Computed values

HSE06+D3(BJ) gives trigonal Ti$_{2}$VS$_{2}$Se$_{4}$ (P3m1) (on the lattice of Nb2VS2Se4) a calculated band gap of 0.00 eV.

MS2 gives tetragonal AgRu (P4/mmm) a calculated band gap of 0.00 eV.

PBEsol+DMFT predicts that orthorhombic Ca$_{2}$CoO$_{3}$ (Immm) (on the lattice of Ca2MnO3) has a largest lasting moment of a d shell in the paramagnet of 2.908 μB and a largest instantaneous moment of a d shell of 2.925 μB.

r²SCAN+rVV10 predicts that trigonal ScGe$_{2}$BiTe$_{5}$ (P3m1) (-1% biaxial strain in the (0001) plane) has a calculated smallest direct gap of 0.713 eV.

In the lab, unstrained Ga2O3 (C2/m) shows a volume of 10.44 Å³/atom (273 K, diffraction). MACE-MPA-0 (machine-learned potential) gives alpha-Ga2O3 (R-3c) (-2.4% biaxial strain in the (10-10) plane) a volume of 9.7 Å³ per atom.

LAK gives tetragonal KSrAs (P4/nmm) (on the lattice of KSrSb) a mean electron mass of 0.24 electron masses.

DFT (LDA) gives Nb2CoAl3 (R-3m) a density of states within about 0.2 eV of the Fermi level of 0.814 states/eV per atom.

BLYP gives Zr3W2 (I4/mmm) a density of states within about 0.2 eV of the Fermi level of 1.464 states/eV per atom.

r²SCAN+D3(BJ) predicts that NaS2TaO7 (Cmcm) has a reflectance at 589 nm of 11.02 %, a refractive index at 589 nm of 1.994, an extinction coefficient at 589 nm of 0.000, a refractive index at 193 nm of 1.791 and an extinction coefficient at 193 nm of 0.992.

r²SCAN+rVV10 predicts that C22H10Cl4N2 (P-1) (remark: doubtful) has a hole mass (harmonic mean over directions) of 2.463 m_e.

MACE-MPA-0 (machine-learned potential) gives BeHgSi2As4 (I-4) a shear modulus (Hill average) of 29.84 GPa, a Young's modulus (Hill average) of 78.52 GPa, an elastic constant C11 of 100.9 GPa, an elastic constant C12 of 57.63 GPa, an elastic constant C13 of 56.50 GPa and an elastic constant C33 of 96.75 GPa.

MACE-MPA-0 (machine-learned potential) predicts that Co2Pt3Ni2 (Cm) has a shear modulus (Hill average) of 85.73 GPa, a Young's modulus (Hill average) of 228.5 GPa, a Poisson's ratio (Hill average) of 0.333, a longitudinal speed of sound in a polycrystal of 4.830 km/s, a transverse speed of sound in a polycrystal of 2.417 km/s and an elastic Debye temperature of 341.0 K.